First-principles data

Q: What does MACE-MPA-0 (machine-learned potential) give for Ba2SnAs2 in Cmc21?
A: The bulk modulus is 33 GPa.

Q: What does PBEsol give for InScAlN3 in P3m1 (on the lattice of InGaAlN3)?
A: The mean distance to the nearest neighbour is 1.953 Å and the mean distance from the Sc site to its 4 nearest neighbours is 2.018 Å.

Q: What does vdW-DF-C09 give for orthorhombic BaSrZrTiO6 in Pmm2 (-0.75% [001] uniaxial strain)?
A: The computed band gap is 2.39 eV.

Q: What does SevenNet-0 (machine-learned potential) give for trigonal magnesium tin zinc oxide MgSnZnO3 in P3m1 (remark: without LO-TO splitting)?
A: The top optical phonon is 510 cm⁻¹.

Task: estimate the PBE+D3(BJ) result for monoclinic tantalum molybdenum selenide TaMoSe4 in Cm.
Answer: volume 20.2 Å³ per atom

Q: What does PBEsol give for orthorhombic ordered NiP0.5As0.5 in Amm2 (+3% [010] uniaxial strain)?
A: The density of states within about 0.4 eV of the Fermi level is 0.552 states/eV per atom, the energy relative to the unstrained cell is 5.354 meV/atom and the uniaxial stress, positive in tension is 4.496 GPa.

Task: estimate the PET-MAD-S 1.6+D3(BJ) (machine-learned potential) result for trigonal ordered HfS1.2Se0.8 in P-3m1 (20% unlike-species pairs, P-3m1 ordering).
Answer: volume 23.4 Å³ per atom

Task: estimate the PBEsol result for beta-Si3N4 in P63/m (started as P63/m) (remark: without LO-TO splitting).
Answer: top optical phonon 1040 cm⁻¹
Experimentally, it has a highest zone-centre phonon of 1047 cm⁻¹ (Raman).

Q: What does LDA give for Fe6PtNi in P4/mmm?
A: The density of states within about 0.2 eV of the Fermi level is 1.250 states/eV per atom, the spin polarisation near the Fermi level is -38.41 % and the largest spin moment on one atom is 2.586 μB.

Q: What does PBE give for tetragonal thallium gallium telluride TlGaTe2 in I4/mcm (-1.5% [001] uniaxial strain)?
A: The energy relative to the unstrained cell is 1.197 meV/atom and the uniaxial stress, positive in tension is -0.794 GPa.

Q: What does PBEsol give for CuIn4AuSn4 in C2 (+1.5% biaxial strain in the (001) plane)?
A: The lattice constant a is 6.559 Å, the lattice constant b is 11.83 Å, the lattice constant c is 6.196 Å, the density is 8.252 g/cm³, the mean distance to the nearest neighbour is 2.763 Å and the shortest distance from Au to its first shell of neighbours is 2.813 Å.

Task: estimate the PBE result for orthorhombic titanium ruthenium iridium oxide Ti2RuIrO8 in Cmm2 (-3% [010] uniaxial strain).
Answer: lattice constant a 6.548 Å, lattice constant b 6.393 Å, lattice constant c 6.104 Å, density 6.720 g/cm³, mean distance to the nearest neighbour 1.938 Å and shortest distance from Ti to its first shell of neighbours 1.924 Å

Q: What does CHGNet 0.3.0 (machine-learned potential) give for Ga5P3As2 in R3m (+1% uniaxial strain along [0001], other dimensions held)?
A: The energy relative to the unstrained cell is 0.570 meV/atom and the uniaxial stress, positive in tension is 0.807 GPa.

Task: estimate the PBEsol result for tetragonal LaCuOSe in P4/nmm (+3% (001) biaxial strain).
Answer: lowest optical phonon at the zone centre (negative if imaginary) 17.38 cm⁻¹, mean electronic relative permittivity 8.472 and long-wavelength refractive index (mean over directions) 2.911

Q: What does r2SCAN+rVV10 give for ZrWS4 in P2/m (at 1.5 GPa)?
A: The density of states within about 0.2 eV of the Fermi level is 0.506 states/eV per atom.

Q: What does PBEsol give for hexagonal manganese aluminum arsenide Mn2AlAs3 in P-6m2?
A: The volume is 16.5 Å³ per atom.